formula	symmetry	system	expt.	method	remark	result
Nb4SnSe8	F-43m	(001) surface, 15.8 Å film	-	PBEsol	-	E_vac − E_F 4.72 eV
orthorhombic ordered GaAs0.375Sb0.625	Amm2	Se replacing Sb (site 3 of 4), substitution level 1/10	-	r2SCAN	doubtful	ΔE_sub -0.07 eV
V2S3	R-3c	(11-20) surface, 8.4 Å film	-	MACE-MPA-0 (machine-learned potential)	-	specific surface energy 0.73 J m-2
monoclinic Nb2NiSi2	C2/m	-	-	r2SCAN	-	average DOS within approximately ±0.4 eV of the Fermi level 0.316 states/eV per atom; shear modulus (VRH average) 136.2 GPa; isotropic Young's modulus in the Voigt–Reuss–Hill (VRH) scheme 337.5 GPa; Hill-averaged Poisson ratio 0.239; longitudinal sound speed in the polycrystalline material 7.495 km/s; isotropic aggregate V_S 4.391 km/s
rhombohedral Hf8CN4	R-3m	As replacing N (site 2 of 2), substitution level 1/8	-	SevenNet-0 (machine-learned potential)	-	ΔE_sub 4.38 eV
trigonal Ga3AlSe3S	P3m1	Cl replacing Se (site 6 of 6), substitution level 1/18	-	r2SCAN+D3(BJ)	doubtful	net spin magnetisation per cell 0.125 μB; maximum local spin moment 0.011 μB
orthorhombic barium orthosilicate	-	Rb replacing Ba (7-fold site), substitution level 1/8	-	r2SCAN	-	calculated largest spacing between adjacent energy levels near the Fermi level 5.337 eV; calculated energy gap between occupied and unoccupied states 0.000 eV
cubic Mn2CoGe	F-43m	Ta replacing Co, substitution level 1/8	-	r2SCAN	-	length of lattice vector a 5.951 Å; ⟨d⟩ from the doped site to its 8 NNs 2.704 Å; per-atom volume change ΔV/V_0 0.188 %
orthorhombic LaScAs2Te2	Pmn2_1	-	-	PBEsol	-	V/N 24.5 Å³ per atom
monoclinic NiGeP3 (010)	Cc	slab thickness = 5.3 Å	-	PBEsol	-	specific surface energy 1.04 J m-2
tetragonal Pt4Ni	I4/m	-	-	HSE06	doubtful: the run may have ended in a false, metastable or unconverged electronic or spin state	average DOS within approximately ±0.2 eV of the Fermi level 0.562 states/eV per atom; spin polarisation in the vicinity of the Fermi level -52.89 %; maximum local spin moment 1.047 μB
CaMgSc4O8	R3m	Ti substituting for Sc (4-fold site), 1 in 16	-	PBEsol	-	ΔE_sub 2.26 eV
monoclinic Ca3Zn2Si4 (110)	C2/m	slab thickness = 7.7 Å	-	r2SCAN	-	specific surface energy 1.01 J m-2
monoclinic In2Ga2SSe3	Pm	-	-	r2SCAN+D3(BJ)	-	length of lattice vector a 6.668 Å; b-axis length 3.839 Å; unit-cell parameter c 16.37 Å
monoclinic In2Ga2P3As (010)	Cm	slab thickness = 10.1 Å	-	r2SCAN	-	specific surface energy 0.62 J m-2
YAuAgIn	-	film with its surfaces parallel to the (110) planes, around 10 angstroms thick, outermost silver swapped out for copper	-	vdW-DF-C09	-	E_vac − E_F 3.49 eV
cubic Sr2FeRuO6	Fm-3m	-	-	HSE06	-	shear modulus (VRH average) 99.20 GPa; isotropic Young's modulus in the Voigt–Reuss–Hill (VRH) scheme 251.0 GPa; maximum local spin moment 4.138 μB; energy relative to the composition-weighted average of SrFeO3 and SrRuO3 in their Pm-3m forms -125.8 meV per atom; Hill-averaged Poisson ratio 0.265; longitudinal sound speed in the polycrystalline material 7.251 km/s
cubic ScNbRuRh	F-43m	neutral Sc-on-Rh antisite defect, supercell size: 32 atoms, reference: pure elements	-	PBEsol	-	formation energy E_f 1.62 eV
SrCa2Mg2Ga2	R-3m	(11-20) surface, 7.3 Å film	-	HSE06	doubtful: it includes the strain energy of another functional's geometry	specific surface energy 0.75 J m-2
tetragonal ordered Ga0.4Al0.6N	I-4m2	neutral vacant Ga site, supercell of 50 atoms	Ga0.4Al0.6N (alloy, wurtzite, P63mc): band gap = 4.72 eV (film, 295 K, optical transmission)	HSE06	-	calculated largest spacing between adjacent energy levels near the Fermi level 1.972 eV; calculated energy gap between occupied and unoccupied states 1.197 eV; net spin magnetisation per cell 3 μB; maximum local spin moment 0.611 μB
Pd6CuAs	I4/mmm	(100) surface, 6.1 Å film	-	PBEsol	-	E_vac − E_F 5.07 eV
monoclinic Mg2PdAu8 (110)	C2/m	slab thickness = 11.6 Å	-	r2SCAN+SOC	-	E_vac − E_F 4.47 eV
monoclinic C3Se2Cl4	P2_1/m	neutral vacant C site (next to 2 C), supercell of 36 atoms	-	r2SCAN+D3(BJ)	-	mean outward relaxation of the nearest neighbours around the defect -0.210 Å; largest host-atom relaxation distance 1.221 Å
tetragonal MoCoGa (100)	I4mm	slab thickness = 11.0 Å	-	HSE06	doubtful	E_vac − E_F 3.78 eV
tetragonal Ag2CdSiTe4 (100)	I-42m	slab thickness = 9.4 Å	-	HSE06	-	avg. NN distance r_NN 2.594 Å; z_max − z_min of the slab's atomic positions 9.707 Å; shortest interatomic distance 2.466 Å
rhombohedral MgYPd4Sn2 (11-20)	R-3m	slab thickness = 6.9 Å	-	HSE06	doubtful	average DOS within approximately ±0.2 eV of the Fermi level 0.407 states/eV per atom
monoclinic InAl3P3Sb	Pm	-	-	HSE06	-	calculated band gap E_g 1.24 eV
tetragonal V3W3N4 (110)	P4mm	slab thickness = 4.1 Å	-	PET-MAD-S 1.6 (machine-learned potential)	-	specific surface energy 1.71 J m-2
CaLaY2Ru	P4/mmm	neutral La vacancy, 30-atom cell	-	PBEsol	-	average DOS within approximately ±0.4 eV of the Fermi level 0.999 states/eV per atom
YPd2Si2	-	(100) film, about 8 Å thick, with Au for the outermost Pd	-	optB86b-vdW	-	E_vac − E_F 4.58 eV
TaPt9Cu2	P4/mmm	Mo substituting for Ta, 1 in 4	-	rev-vdW-DF2	-	average DOS within approximately ±0.4 eV of the Fermi level 0.900 states/eV per atom
arsenopyrite-type rhodium diphosphide	-	-	-	HSE06	-	median energy of optical transitions 4.379 eV